First-principles data

vacancy-ordered double perovskite cesium hexabromotellurate(IV) (space group Fm-3m, No. 225) / r2SCAN+rVV10 / change of the mean refractive index with pressure: 77.30 10⁻³ per GPa / largest stress-optic coefficient: 37.2 per TPa / largest acousto-optic figure of merit for longitudinal sound: 153.49 10⁻¹⁵ s³/kg / largest Brillouin figure n⁷p²/ρv: 973.6 10⁻⁹ m² s/kg
Li5Mg2In2Al (space group R-3m) / DFT (PBEsol) / density: 3.17 g/cm³ / states at Fermi level: 0.26 per eV per atom
V<sub>2</sub>ZnGa<sub>4</sub> (space group P4/mbm, No. 127) / r2SCAN+rVV10 / highest plasma frequency of any direction: 1.64 eV / difference between the highest and the lowest plasma frequency: 0.20 eV
xenotime yttrium(III) phosphate / r2SCAN meta-GGA / highest zone-centre line's slope with pressure: 5.28 cm⁻¹ per GPa / highest zone-centre line's Grüneisen parameter: 0.72 / highest Raman-active line's slope with pressure: 5.52 cm⁻¹ per GPa / least Grüneisen parameter of a zone-centre line above 50 cm⁻¹: -5.22 / bulk modulus under hydrostatic pressure: 145 GPa / highest vibration at Γ, without the longitudinal shift: 1057 cm⁻¹ [experiment: highest zone-centre phonon 1058 cm⁻¹ (Raman)]
NiAs-type BaO (space group P63/mmc) / r2SCAN meta-GGA / energy above competing phases: 15 meV/atom
LaTcSi (space group P4/nmm, No. 129) / DFT (PBEsol) / phonon-limited resistivity at 300 K along the best direction: 66.21 μΩ cm / ratio of the highest to the lowest resistivity by direction: 1.36 / phonon-limited resistivity at 77 K by Ziman's formula: 13.95 μΩ cm / rise of the phonon-limited resistivity with temperature at 300 K: 0.35 % per K / Drude lifetime of the electrons at 300 K: 8.7 fs / plasma energy in PBEsol: 2.78 eV
Na2(NO3)(OH) (space group P1) / r2SCAN+rVV10 / cohesive energy: 3.77 eV/atom
Mo<sub>3</sub>Tc<sub>2</sub> (space group R-3m, No. 166) / r2SCAN+rVV10 / formation energy: 0.1 eV/atom
lead hafnium oxide (space group Amm2, No. 38) / HSE06 hybrid DFT / magnetic moment: 0.0 μB/atom
Li<sub>2</sub>ZrS<sub>3</sub> (space group C2/c, No. 15) / HSE06 hybrid DFT / theoretical band gap: 2.0 eV
Ac<sub>2</sub>CdH<sub>2</sub> (space group I4/mmm, No. 139) / DFT-LDA / magnetic moment: 0.0 μB/atom
Mg5TlGa2 (space group I4/mcm) / r2SCAN meta-GGA / magnetic moment: 0.0 μB/atom
CaAcRh<sub>4</sub> (space group F-43m, No. 216) / DFT (PBE) / density: 9.78 g/cm³ / energy above competing phases: -6 meV/atom / cohesive energy: 5.23 eV/atom / states at Fermi level: 0.85 per eV per atom
beta-stannous selenide (space group Cmcm, No. 63) / optB86b-vdW / density: 6.18 g/cm³ / energy above competing phases: 8 meV/atom [experiment: SnSe (orthorhombic, Pnma): density 6.179 g/cm³ (300 K)]
Cs<sub>2</sub>HgO<sub>2</sub> (space group I4/mmm, No. 139) / HSE06 hybrid DFT / theoretical least direct gap: 3.64 eV
Ta<sub>2</sub>V<sub>3</sub>Ga (space group P6<sub>3</sub>/mmc, No. 194), pair: Ga V / a learned potential / cost of the cheapest exchange of two atoms by a learned potential, in cells that it relaxed and DFT didn't: -0.16 eV / height of the lowest other order in the smallest cells, or in any if it lies clearly below the crystal, by a learned potential, in cells that it relaxed and DFT didn't: -2 meV per atom